Relaxed structures from a DFT study of interstitial Ta in Si2ON2 (Cmc21)

They can include metastable forms and reference structures, such as a clean host or a free molecule. Learned potentials proposed many of the starting structures, and made any amorphous part.

A periodic cell (N32O16Si32Ta, charge -1), relaxed in r2SCAN with forces of up to 0.34 eV/Å left:
81
Lattice="8.8846 -5.5009 0 -8.8846 -5.5009 0 0 -5.5009 -9.712" pbc="T T T"
Si 3.142 -12.987 -9.66
O 4.568 -12.075 -9.677
Si -7.353 -10.171 -9.68
Si 1.667 -10.24 -9.666
Si 2.855 -7.431 -9.679
O -0.035 -15.329 -9.576
O -4.44 -12.658 -9.488
O 0.079 -9.919 -9.431
Si -4.539 -9.517 -9.215
N -2.436 -8.854 -9.083
N -2.495 -14.421 -8.977
N -1.914 -11.67 -8.994
N 7.029 -11.67 -8.984
N -6.985 -11.703 -8.93
N 2.094 -11.724 -8.925
N 2.52 -8.942 -8.921
N 2.253 -14.402 -8.795
Si -1.49 -11.88 -7.332
Si 1.641 -11.861 -7.289
Si 2.895 -9.093 -7.257
Si 6.04 -9.073 -7.303
Si -1.555 -6.296 -7.308
Si -6.021 -9.107 -7.154
Si 1.54 -6.358 -7.249
O 0.067 -12.237 -7.119
Ta -3.214 -9.158 -7.14
O 4.476 -9.413 -7.01
O -0.025 -6.753 -6.998
N -2.474 -13.063 -6.569
N 7.034 -10.268 -6.562
N 2.52 -13.056 -6.455
N -1.819 -10.415 -6.52
N 1.965 -10.336 -6.511
N 2.514 -7.579 -6.509
N -2.606 -7.392 -6.508
N 1.848 -4.859 -6.49
O -4.714 -9.445 -6.066
Si -1.502 -10.18 -4.856
Si 6.065 -7.416 -4.891
Si -1.516 -4.664 -4.878
Si 1.617 -10.179 -4.836
Si -5.996 -7.434 -4.794
Si -2.871 -7.363 -4.811
Si 2.907 -7.434 -4.838
Si 1.6 -4.704 -4.803
O 0.048 -9.838 -4.58
O 4.49 -7.126 -4.638
O -4.433 -7.083 -4.466
O 0.035 -4.397 -4.538
N -1.91 -11.674 -4.123
N 1.973 -11.673 -4.058
N -2.441 -8.911 -4.137
N 2.506 -8.927 -4.084
N 6.485 -8.905 -4.15
N -1.903 -6.157 -4.096
N -6.445 -8.917 -4.035
N 2.023 -6.195 -4.047
O 4.521 -9.495 -2.454
Si -2.859 -9.059 -2.464
Si 7.325 -6.315 -2.457
Si -2.801 -3.583 -2.488
Si 2.944 -9.104 -2.417
Si 1.666 -6.379 -2.368
Si -7.289 -6.315 -2.392
Si -1.494 -6.325 -2.432
Si 2.862 -3.58 -2.394
O 0.012 -12.101 -2.174
O -4.431 -9.348 -2.226
O 0.07 -6.688 -2.177
N -1.975 -10.319 -1.706
N -2.459 -7.556 -1.697
N 6.407 -7.563 -1.749
N -1.854 -4.803 -1.704
N 2.004 -10.323 -1.628
N -6.413 -7.583 -1.63
N 2.604 -7.616 -1.631
N 2.008 -4.855 -1.629
Si -2.861 -1.819 -0.082
Si -2.86 -7.409 -0.026
Si 7.292 -4.659 -0.038
Si -1.495 -4.647 -0.028

A periodic cell (N64O32Si64Ta, charge -1), relaxed in r2SCAN:
161
Lattice="-8.8846 0 9.712 8.8846 0 9.712 -8.8846 11.0019 0" pbc="T T T"
N -6.371 7.554 0.761
Si -5.999 7.397 2.43
Si -7.285 10.145 2.426
Ta -3.249 1.849 2.543
O -8.848 9.756 2.622
O -4.427 7.057 2.679
N -1.886 0.57 3.203
N 1.935 0.661 3.184
N -2.596 3.599 3.195
N -6.944 6.176 3.179
N -6.349 8.919 3.186
Si -7.307 6.32 4.849
Si -1.541 6.351 4.848
Si -1.551 0.799 4.866
Si 1.578 0.816 4.863
Si -6.022 3.569 4.883
Si -2.886 3.637 4.891
Si -6.013 9.067 4.866
O 0.008 1.133 5.118
O -8.878 6.673 5.082
O -4.448 9.396 5.131
O -4.456 3.923 5.213
N -6.475 2.084 5.649
N -2.474 2.085 5.576
N 2.467 2.069 5.61
N -6.945 4.826 5.624
N -1.915 4.846 5.618
N -6.379 7.557 5.614
N -2.487 7.576 5.599
N -10.834 10.301 5.613
N -6.943 10.306 5.617
Si -2.891 1.934 7.247
O 4.474 1.512 7.252
Si -6.049 1.923 7.288
Si 2.899 1.902 7.283
Si 1.627 4.627 7.321
Si -7.312 4.674 7.287
Si -1.53 4.676 7.286
Si -11.747 7.415 7.261
Si -6 7.414 7.286
Si -2.851 7.426 7.275
Si -10.47 10.165 7.281
Si -7.31 10.172 7.296
O -4.464 1.626 7.49
O 0.034 4.322 7.541
O -8.885 4.36 7.516
O -4.422 7.09 7.522
O -8.892 9.866 7.532
N -2.013 0.667 8.009
N -2.499 3.44 8.013
N -10.805 6.189 8.011
N -6.917 6.172 8.049
N -1.9 6.196 8.026
N 1.978 6.155 8.045
N -11.383 8.918 8.028
N -6.386 8.92 8.042
N -2.499 8.946 8.02
N -6.933 0.661 8.055
N 1.944 0.678 8.054
N -6.414 3.424 8.059
N 2.577 3.399 8.057
Si -11.756 3.713 9.62
Si -7.301 0.818 9.723
Si -1.664 0.811 9.682
Si 1.48 0.812 9.722
Si 7.328 0.871 9.675
Si 3.126 3.523 9.743
Si -6.033 3.579 9.722
Si -2.892 3.588 9.685
O 4.553 4.445 9.746
Si -7.306 6.328 9.715
Si -1.525 6.322 9.7
Si 1.641 6.26 9.728
Si -10.425 6.353 9.686
Si -14.91 9.055 9.71
Si -11.775 9.058 9.694
Si -6.025 9.068 9.72
Si -2.857 9.081 9.696
O -0.099 1.093 9.885
O -4.461 3.934 9.937
O -8.864 6.726 9.921
O -13.34 9.39 9.933
O -8.87 1.158 9.968
O 0.053 6.582 9.965
O -4.439 9.307 9.965
Si 4.272 1.495 10.199
N 6.408 2.173 10.331
N -2.561 2.067 10.438
N -10.712 4.837 10.436
N -1.951 4.816 10.437
N -2.445 7.574 10.449
N -1.929 10.34 10.435
N -6.373 2.06 10.476
N -6.974 4.81 10.481
N 2.047 4.772 10.475
N -11.384 7.564 10.453
N -6.383 7.553 10.475
N -15.808 10.311 10.469
N -10.888 10.313 10.453
N -6.996 10.286 10.457
N 2.204 2.086 10.593
Si -2.879 1.922 12.122
Si -10.44 4.72 12.122
Si -1.564 4.667 12.105
Si 1.59 4.654 12.115
Si -11.752 7.43 12.129
Si -6.015 7.414 12.144
Si -2.862 7.41 12.11
Si -7.364 10.148 12.137
Si -1.528 10.115 12.104
Si -10.487 10.165 12.117
Si -6.016 1.908 12.151
Si 2.834 1.902 12.233
Si -7.321 4.66 12.161
O 0.003 4.351 12.341
O -4.444 1.58 12.406
O -8.891 4.327 12.442
O -4.436 7.09 12.362
O -8.932 9.764 12.354
N 1.826 0.645 12.901
N -1.927 0.687 12.861
N -6.386 3.418 12.898
N -2.507 3.439 12.853
N 2.469 3.447 12.938
N -10.757 6.246 12.875
N -6.932 6.168 12.908
N -1.93 6.178 12.859
N -6.403 8.922 12.896
N -2.488 8.909 12.871
N -11.44 8.953 12.878
O 4.14 1.591 13.334
Si -1.568 0.821 14.539
Si -2.855 3.587 14.531
Si -1.559 6.337 14.529
Si -2.865 9.069 14.543
Si 1.554 0.806 14.582
Si -6.009 3.564 14.576
Si -7.291 6.311 14.588
Si -11.768 9.081 14.559
Si -6.013 9.072 14.565
O -4.43 3.891 14.785
O -8.858 6.661 14.836
O -4.436 9.394 14.78
O -0.012 1.103 14.854
N -2.445 2.092 15.265
N -6.92 4.805 15.342
N -1.924 4.832 15.274
N -6.367 7.559 15.324
N -2.494 7.562 15.299
N -10.839 10.319 15.299
N -6.924 10.307 15.339
Si -2.85 1.929 16.929
Si -1.565 4.683 16.946
Si -6.006 7.402 16.999
Si -10.454 10.184 16.971
Si -7.307 10.157 17.003
O -4.429 7.101 17.222
O -8.885 9.838 17.222
N -1.916 0.7 17.712
N -2.509 3.453 17.66
N -6.398 8.907 17.755

A periodic cell (N32O16Si32Ta, atomic moments summing to 0.6 μB), relaxed in r2SCAN with forces of up to 0.45 eV/Å left:
81
Lattice="8.8846 -5.5009 0 -8.8846 -5.5009 0 0 -5.5009 -9.712" pbc="T T T"
Si 1.572 -10.131 -9.708
Si 2.895 -7.417 -9.706
O 0.014 -15.384 -9.49
O 4.444 -12.583 -9.512
O -0.004 -9.796 -9.452
O -4.396 -12.772 -9.443
Si -4.326 -10.036 -9.086
N -2.619 -8.986 -9.063
N -2.442 -14.459 -8.96
N -1.878 -11.718 -8.989
N 6.952 -11.705 -8.972
N -6.877 -11.643 -8.956
N 1.971 -11.628 -8.959
N 2.44 -14.364 -8.926
N 2.466 -8.895 -8.94
Si -1.47 -11.917 -7.307
Si 1.632 -11.816 -7.282
Si 6.03 -9.087 -7.297
Si 2.875 -9.047 -7.282
Si -1.559 -6.307 -7.294
Si 1.568 -6.302 -7.291
Si -5.924 -9.082 -7.183
O 0.09 -12.288 -7.099
O 4.451 -9.405 -7.064
O 0.003 -6.698 -7.082
Ta -3.209 -9.245 -6.985
N -2.473 -13.084 -6.55
N -7.031 -10.28 -6.56
N 2.601 -13.004 -6.527
N -1.752 -10.46 -6.472
N 1.937 -10.285 -6.53
N 6.993 -10.291 -6.547
N 2.531 -7.524 -6.536
N -2.54 -7.441 -6.498
O -4.735 -9.433 -5.939
Si 2.916 -7.371 -4.868
Si 6.06 -7.412 -4.872
Si -1.543 -4.659 -4.871
Si 1.58 -4.633 -4.861
Si -1.455 -10.207 -4.81
Si 1.638 -10.143 -4.845
Si -5.957 -7.403 -4.835
Si -2.839 -7.377 -4.812
O 4.494 -7.059 -4.633
O 0.012 -4.345 -4.588
O 0.08 -9.823 -4.517
O -4.4 -7.074 -4.472
N -1.878 -11.705 -4.087
N 2.008 -11.642 -4.094
N -6.472 -8.859 -4.063
N -2.427 -8.935 -4.133
N 2.543 -8.881 -4.119
N 6.42 -8.923 -4.126
N -1.895 -6.159 -4.095
N 1.996 -6.134 -4.102
Si -2.854 -9.092 -2.462
Si -2.826 -3.571 -2.46
Si 2.899 -9.036 -2.449
Si -7.262 -6.293 -2.428
Si -1.53 -6.329 -2.435
Si 1.605 -6.289 -2.436
Si 7.362 -6.336 -2.424
Si 2.871 -3.542 -2.433
O 4.477 -9.353 -2.275
O 0.052 -12.128 -2.163
O -4.433 -9.399 -2.248
O 0.04 -6.644 -2.183
N -1.939 -10.33 -1.685
N 1.979 -10.273 -1.68
N -2.461 -7.585 -1.698
N 6.43 -7.57 -1.691
N -6.343 -7.532 -1.661
N 2.52 -7.535 -1.68
N -1.91 -4.82 -1.698
N 1.953 -4.782 -1.663
Si -2.815 -7.472 -0.021
Si 2.854 -7.373 -0.007
Si -1.543 -4.688 -0.029
Si 7.332 -4.696 -0.017
Si -7.296 -4.643 -0.009
Si -2.868 -1.907 -0.036

A periodic cell (N64O32Si64Ta, atomic moments summing to 0.6 μB), relaxed in r2SCAN:
161
Lattice="-8.8846 0 9.712 8.8846 0 9.712 -8.8846 11.0019 0" pbc="T T T"
N -6.379 7.582 0.758
Si -1.583 4.703 2.434
Si -6.002 7.42 2.431
Si -7.28 10.152 2.424
O -8.827 9.705 2.617
Ta -3.245 1.759 2.724
O -4.437 7.053 2.675
N 1.918 0.675 3.184
N -2.572 3.567 3.219
N -6.957 6.202 3.182
N -6.328 8.94 3.184
N -1.807 0.524 3.251
Si -1.504 0.775 4.914
Si 1.596 0.823 4.868
Si -6.008 3.581 4.878
Si -2.874 3.627 4.907
Si -7.317 6.337 4.857
Si -1.552 6.344 4.859
Si -11.742 9.058 4.856
Si -6.003 9.075 4.866
O -8.891 6.663 5.097
O -4.439 9.403 5.137
O 0.04 1.147 5.19
O -4.446 3.919 5.23
N -2.463 2.063 5.586
N 2.51 2.076 5.603
N -6.942 4.837 5.613
N -1.918 4.841 5.631
N -6.39 7.573 5.617
N -2.502 7.564 5.607
N -10.809 10.279 5.644
N -6.928 10.315 5.618
N -6.507 2.116 5.651
Si -6.05 1.935 7.283
Si -2.888 1.908 7.261
Si 2.868 1.932 7.276
Si -7.31 4.677 7.283
Si -1.566 4.671 7.299
Si 1.571 4.68 7.285
Si -11.76 7.405 7.279
Si -6.017 7.42 7.289
Si -2.873 7.407 7.279
Si -10.454 10.147 7.31
Si -7.305 10.177 7.292
Si -1.565 10.152 7.265
O 4.449 1.622 7.447
O -4.466 1.596 7.474
O -8.881 4.344 7.529
O 0.004 4.346 7.549
O -4.445 7.083 7.526
O -8.876 9.85 7.56
N -6.958 0.686 8.05
N -1.97 0.665 8.031
N 1.94 0.694 8.04
N -2.505 3.417 8.025
N 2.488 3.435 8.04
N -10.837 6.165 8.03
N -6.952 6.188 8.045
N -1.944 6.175 8.047
N 1.943 6.191 8.038
N -11.382 8.906 8.045
N -6.377 8.936 8.044
N -2.494 8.916 8.032
N -6.387 3.443 8.054
Si -7.314 0.837 9.72
Si -1.604 0.812 9.703
Si 1.541 0.832 9.711
Si 7.333 0.799 9.684
Si -6.018 3.586 9.722
Si -2.877 3.563 9.702
Si 2.832 3.598 9.716
Si -10.476 6.314 9.703
Si -7.335 6.32 9.716
Si -1.555 6.303 9.715
Si 1.579 6.346 9.712
Si -2.848 9.022 9.707
Si -14.897 9.087 9.706
Si -11.763 9.059 9.711
Si -6.026 9.052 9.719
O -0.031 1.133 9.947
O 4.422 3.895 9.916
O -8.893 1.177 9.984
O -4.443 3.91 9.963
O -8.909 6.633 9.954
O 0.008 6.659 9.954
O -4.434 9.218 9.99
O -13.327 9.406 9.955
Si 4.555 0.96 10.348
N 6.264 2.011 10.363
N -1.908 10.278 10.446
N -2.53 2.048 10.457
N -6.389 2.074 10.475
N 2.418 2.105 10.502
N -10.839 4.8 10.465
N -6.955 4.817 10.475
N -1.923 4.786 10.454
N 1.939 4.842 10.473
N -2.471 7.532 10.477
N -11.401 7.551 10.464
N -6.442 7.566 10.482
N -15.813 10.331 10.464
N -10.842 10.304 10.457
N -6.928 10.326 10.464
Si -6.029 1.922 12.148
Si -2.887 1.907 12.134
Si -1.567 4.646 12.132
Si -7.33 4.672 12.147
Si 1.574 4.683 12.149
Si -11.758 7.422 12.141
Si -6.035 7.423 12.143
Si -2.882 7.383 12.137
Si -1.507 10.07 12.129
Si -10.474 10.157 12.129
Si -7.347 10.172 12.136
Si 2.921 1.901 12.245
O -4.459 1.586 12.397
O -8.903 4.33 12.385
O 0.005 4.335 12.39
O -4.46 7.081 12.37
O -8.911 9.785 12.355
N -1.951 0.667 12.878
N 1.823 0.695 12.866
N -6.398 3.434 12.897
N -2.504 3.415 12.88
N 2.527 3.472 12.9
N -1.953 6.149 12.891
N -10.776 6.23 12.888
N -6.959 6.182 12.903
N -11.423 8.939 12.888
N -6.389 8.944 12.89
N -2.486 8.882 12.894
O 4.116 1.565 13.475
Si -1.588 0.811 14.552
Si 1.544 0.837 14.566
Si -6.01 3.586 14.565
Si -2.869 3.57 14.553
Si -7.306 6.338 14.578
Si -1.572 6.314 14.558
Si -11.764 9.071 14.567
Si -6.005 9.095 14.562
O -0.029 1.122 14.828
O -4.437 3.917 14.797
O -8.871 6.674 14.843
O -4.427 9.404 14.796
N -2.5 2.06 15.3
N -6.938 4.823 15.326
N -1.93 4.802 15.307
N -2.51 7.543 15.318
N -6.372 7.581 15.318
N -10.832 10.305 15.311
N -6.925 10.336 15.323
Si -2.854 1.918 16.97
Si -1.563 4.665 16.978
Si -6.013 7.429 16.992
Si -7.308 10.18 16.993
O -4.446 7.089 17.245
O -8.878 9.829 17.228
N -1.922 0.668 17.721
N -2.495 3.431 17.725
N -6.379 8.94 17.746
Si -2.883 3.589 19.391

A periodic cell (N32O16Si32Ta, charge -5), relaxed in HSE06 with forces of up to 0.19 eV/Å left:
81
Lattice="8.8846 -5.5009 0 -8.8846 -5.5009 0 0 -5.5009 -9.712" pbc="T T T"
Si -7.172 -10.217 -9.68
Si 2.841 -7.568 -9.678
Si -2.686 -7.382 -9.675
O -4.505 -12.649 -9.546
O 4.579 -12.631 -9.523
O 0.176 -15.285 -9.41
Ta -0.078 -12.54 -9.233
N 2.075 -11.703 -9.021
N -2.16 -11.59 -9.004
N 7.054 -11.554 -9.005
N -6.233 -8.964 -8.974
N -2.359 -8.923 -8.968
N -6.919 -11.751 -8.94
N 2.436 -9.056 -8.932
N 5.939 -9.071 -8.909
Si 2.754 -9.231 -7.272
Si -5.953 -9.063 -7.274
Si -2.769 -9.127 -7.336
Si 1.584 -6.368 -7.278
Si -1.573 -6.26 -7.349
Si -1.299 -11.993 -7.237
Si 1.132 -12.039 -7.2
Si 5.846 -9.067 -7.232
O -4.373 -9.369 -7.035
O 0.001 -6.547 -6.987
O 4.31 -9.455 -6.806
N -2.448 -7.561 -6.581
N -2.599 -13.065 -6.505
N 2.451 -13.125 -6.502
N -6.834 -10.377 -6.532
N -1.883 -10.356 -6.549
N 1.811 -10.431 -6.523
N 6.866 -10.298 -6.527
N 2.413 -7.663 -6.518
O -0.08 -12.108 -5.954
Si 1.498 -10.286 -4.867
Si -1.55 -10.223 -4.894
Si -6.029 -7.472 -4.872
Si 2.832 -7.521 -4.863
Si -2.856 -7.44 -4.92
Si -1.588 -4.669 -4.879
Si 1.593 -4.73 -4.877
Si 5.998 -7.415 -4.848
O -4.441 -7.153 -4.671
O 0.011 -4.419 -4.694
O 4.395 -7.183 -4.571
O -0.017 -9.833 -4.454
N -2.503 -8.943 -4.165
N -6.406 -8.984 -4.099
N 2.475 -9.026 -4.101
N 6.446 -8.906 -4.083
N 1.925 -6.253 -4.116
N -1.974 -6.178 -4.138
N 2.012 -11.725 -4.045
N -2.067 -11.634 -4.032
Si -2.923 -9.055 -2.491
Si 2.93 -9.128 -2.446
Si -7.277 -6.372 -2.398
Si 1.532 -6.407 -2.427
Si -1.63 -6.349 -2.444
Si 7.303 -6.22 -2.382
Si 2.804 -3.673 -2.415
Si -2.762 -3.557 -2.396
O -4.487 -9.496 -2.266
O -0.051 -6.865 -2.309
O 0.01 -12.023 -2.221
O 4.52 -9.372 -2.224
N -2.724 -7.502 -1.801
N -1.919 -10.189 -1.67
N -6.451 -7.672 -1.653
N 2.527 -7.629 -1.694
N 6.475 -7.537 -1.661
N 1.852 -4.897 -1.722
N -1.838 -4.814 -1.73
N 2.078 -10.39 -1.638
O 0.032 -3.59 -0.161
Si -1.492 -9.65 -0.004
Si -2.849 -7.478 -0.004
Si 2.996 -7.397 -0.011
Si 1.235 -4.765 -0.006
Si -1.248 -4.704 -0.016

A periodic cell (N32O16Si32Ta, charge -4, net moment 1 μB), relaxed in HSE06 with forces of up to 0.15 eV/Å left:
81
Lattice="8.8846 -5.5009 0 -8.8846 -5.5009 0 0 -5.5009 -9.712" pbc="T T T"
O -0.001 -15.172 -9.536
O -4.488 -12.589 -9.513
O 4.49 -12.594 -9.512
O 0.002 -9.978 -9.517
N -2.573 -14.436 -9.004
N 2.569 -14.435 -8.998
N -7.017 -11.67 -9.019
N -1.991 -11.695 -8.952
N 1.996 -11.693 -8.95
N 7.019 -11.673 -9.027
N -2.429 -8.911 -8.969
N 2.432 -8.909 -8.967
O -0.003 -7.496 -7.573
Si -1.592 -11.877 -7.293
Si 1.598 -11.875 -7.291
Si -5.923 -9.144 -7.298
Si 5.925 -9.146 -7.302
Si -2.737 -9.01 -7.281
Si 2.738 -9.007 -7.279
Si -1.23 -6.336 -7.309
Si 1.22 -6.335 -7.303
O 0.003 -12.294 -7.116
O -4.315 -9.3 -7.094
O 4.316 -9.289 -7.087
Ta -0.002 -4.202 -6.784
N -2.538 -13.091 -6.554
N 2.547 -13.086 -6.551
N -6.683 -10.422 -6.58
N 6.681 -10.431 -6.597
N -1.88 -10.342 -6.548
N 1.884 -10.341 -6.547
N -2.357 -7.548 -6.523
N 2.351 -7.546 -6.52
Si -1.579 -10.176 -4.864
Si 1.581 -10.176 -4.862
Si -5.993 -7.478 -4.864
Si 5.999 -7.482 -4.867
Si 2.811 -7.351 -4.901
Si -2.807 -7.349 -4.902
Si -1.22 -4.604 -4.785
Si 1.241 -4.607 -4.797
O -4.414 -7.123 -4.655
O 4.42 -7.129 -4.661
O 0.001 -9.907 -4.577
N -1.99 -11.681 -4.121
N 1.992 -11.68 -4.118
N -6.404 -8.936 -4.089
N -2.474 -8.91 -4.127
N 2.476 -8.91 -4.125
N 6.412 -8.938 -4.088
N -1.914 -6.157 -4.092
N 1.923 -6.158 -4.091
O 0.009 -4.533 -3.529
Si -2.853 -9.04 -2.458
Si 2.854 -9.041 -2.456
Si -1.52 -6.282 -2.455
Si 1.523 -6.28 -2.455
Si 7.299 -6.319 -2.451
Si -2.864 -3.578 -2.454
Si 2.866 -3.576 -2.454
Si -7.299 -6.318 -2.45
O 0 -12.111 -2.25
O -4.426 -9.358 -2.203
O 4.428 -9.362 -2.204
O 0.002 -6.729 -2.034
N -1.942 -10.299 -1.703
N 1.943 -10.299 -1.7
N -6.405 -7.568 -1.685
N 6.404 -7.569 -1.688
N -2.49 -7.541 -1.694
N 2.492 -7.542 -1.692
N -2.028 -4.84 -1.635
N 2.033 -4.84 -1.633
Si -2.914 -7.424 -0.034
Si 2.914 -7.425 -0.032
Si -7.31 -4.655 -0.002
Si -1.588 -4.693 -0.005
Si 1.593 -4.692 -0.004
Si 7.308 -4.655 -0.005
Si -2.799 -1.895 -0.003
Si 2.8 -1.892 0

A periodic cell (N32O16Si32Ta, charge -1, net moment 2 μB), relaxed in HSE06 with forces of up to 0.16 eV/Å left:
81
Lattice="8.8846 -5.5009 0 -8.8846 -5.5009 0 0 -5.5009 -9.712" pbc="T T T"
O -0.08 -15.36 -9.545
Si -5.696 -12.759 -9.494
Si -3.194 -12.759 -9.483
O 0.084 -9.866 -9.547
O 4.446 -12.711 -9.436
N 2.432 -14.464 -8.996
N -2.603 -14.413 -8.988
N -7.005 -11.695 -8.953
N -1.877 -11.699 -8.951
N 2 -11.684 -9.004
N 6.893 -11.686 -9.007
N -2.427 -8.966 -8.998
N 2.602 -8.908 -8.987
O -4.445 -12.622 -8.316
Si -1.513 -11.866 -7.304
Si 1.624 -11.835 -7.333
Si -6.016 -9.124 -7.337
Si -2.862 -9.127 -7.338
Si 2.914 -9.062 -7.315
Si 5.975 -9.067 -7.315
Si 1.519 -6.362 -7.305
Si -1.617 -6.336 -7.335
O -4.439 -9.455 -7.136
O 0.063 -12.169 -7.05
O -0.057 -6.667 -7.05
O 4.444 -9.447 -6.901
N 2.558 -13.087 -6.583
N -1.924 -10.35 -6.57
N -6.954 -10.347 -6.569
N 1.964 -10.326 -6.585
N 6.926 -10.328 -6.586
N -2.55 -7.589 -6.586
N -2.384 -13.124 -6.516
N 2.39 -7.62 -6.515
Si -1.582 -10.211 -4.909
Si 1.559 -10.187 -4.926
Si 2.867 -7.468 -4.894
Si 6.024 -7.472 -4.895
Si -6.02 -7.435 -4.901
Si -2.855 -7.438 -4.903
Si -1.552 -4.688 -4.928
Si 1.588 -4.707 -4.908
O -0.013 -9.864 -4.654
O 4.446 -7.173 -4.679
O 0.02 -4.361 -4.655
O -4.437 -7.072 -4.544
N 1.887 -11.706 -4.183
N -6.344 -8.979 -4.198
N -2.538 -8.985 -4.203
N -1.875 -6.208 -4.188
N -1.997 -11.699 -4.134
N 2.501 -8.977 -4.122
N 6.388 -8.981 -4.124
N 2.006 -6.193 -4.132
Si 2.862 -9.168 -2.456
Si -2.791 -9.052 -2.507
Si -7.43 -6.352 -2.502
Si -1.447 -6.354 -2.506
Si 1.693 -6.353 -2.46
Si 7.199 -6.356 -2.461
Si -2.858 -3.67 -2.457
Si 2.797 -3.546 -2.503
O -0.118 -12.131 -2.24
O -4.439 -9.005 -2.243
O 0.126 -6.626 -2.238
O -4.44 -4.193 -2.22
N -6.568 -7.599 -1.829
N -2.308 -7.604 -1.843
Ta -4.436 -6.808 -1.799
N -2.09 -10.371 -1.698
N 1.847 -10.337 -1.723
N 2.607 -7.622 -1.72
N 6.286 -7.625 -1.721
N 2.096 -4.867 -1.697
N -1.846 -4.841 -1.724
Si 2.876 -7.47 -0.022
Si -7.39 -4.721 -0.03
Si -1.492 -4.727 -0.031
Si 1.68 -4.632 -0.028
Si 7.209 -4.631 -0.029
Si -2.869 -1.971 -0.023

A periodic cell (N32O16Si32Ta, charge -1), relaxed in HSE06 with forces of up to 0.11 eV/Å left:
81
Lattice="8.8846 -5.5009 0 -8.8846 -5.5009 0 0 -5.5009 -9.712" pbc="T T T"
O -0.043 -15.374 -9.598
O 0.047 -9.877 -9.601
Si -5.638 -12.735 -9.457
Si -3.244 -12.736 -9.453
O 4.446 -12.7 -9.473
N 2.442 -14.463 -8.997
N -2.58 -14.404 -8.988
N 1.99 -11.674 -9.007
N 6.902 -11.676 -9.008
N -2.436 -8.965 -8.997
N 2.582 -8.9 -8.989
N -6.997 -11.712 -8.932
N -1.884 -11.715 -8.931
O -4.442 -12.692 -8.229
Si -1.508 -11.872 -7.292
Si 1.625 -11.831 -7.333
Si -6.015 -9.128 -7.337
Si -2.864 -9.13 -7.336
Si 2.921 -9.06 -7.323
Si 5.969 -9.063 -7.323
Si 1.514 -6.368 -7.293
Si -1.618 -6.332 -7.334
O -4.44 -9.461 -7.127
O 0.068 -12.168 -7.037
O -0.062 -6.667 -7.037
O 4.444 -9.476 -6.899
N 2.556 -13.09 -6.593
N -1.923 -10.352 -6.567
N -6.956 -10.35 -6.567
N 1.966 -10.322 -6.589
N 6.924 -10.324 -6.589
N -2.548 -7.591 -6.593
N -2.378 -13.129 -6.505
N 2.384 -7.625 -6.504
Si -1.575 -10.21 -4.91
Si 1.563 -10.184 -4.935
Si 2.863 -7.464 -4.889
Si 6.027 -7.466 -4.889
Si -6.014 -7.441 -4.913
Si -2.862 -7.443 -4.913
Si -1.556 -4.684 -4.935
Si 1.582 -4.706 -4.909
O 4.446 -7.174 -4.668
O -0.008 -9.869 -4.649
O -4.438 -7.074 -4.582
O 0.014 -4.366 -4.65
N 1.901 -11.702 -4.196
N -6.354 -8.979 -4.206
N -2.526 -8.983 -4.207
N -1.892 -6.204 -4.198
N -1.983 -11.698 -4.128
N 2.488 -8.97 -4.118
N 6.402 -8.973 -4.118
N 1.99 -6.195 -4.127
Si -2.821 -9.068 -2.518
Si 2.86 -9.136 -2.459
Si -7.395 -6.369 -2.524
Si -1.483 -6.371 -2.526
Si 1.651 -6.343 -2.458
Si 7.24 -6.345 -2.459
Si -2.857 -3.637 -2.46
Si 2.827 -3.563 -2.516
O -4.439 -9.106 -2.26
O -0.072 -12.148 -2.24
O 0.079 -6.644 -2.238
O -4.441 -4.088 -2.212
N -6.454 -7.576 -1.867
N -2.423 -7.58 -1.873
N -2.044 -10.352 -1.71
N 1.972 -10.402 -1.712
N 2.553 -7.614 -1.711
N 6.338 -7.617 -1.712
Ta -4.436 -6.696 -1.723
N -1.972 -4.905 -1.711
N 2.05 -4.848 -1.71
Si 2.867 -7.461 -0.02
Si -1.536 -4.751 -0.023
Si -7.346 -4.747 -0.023
Si 1.657 -4.618 -0.032
Si 7.232 -4.618 -0.032
Si -2.861 -1.962 -0.02
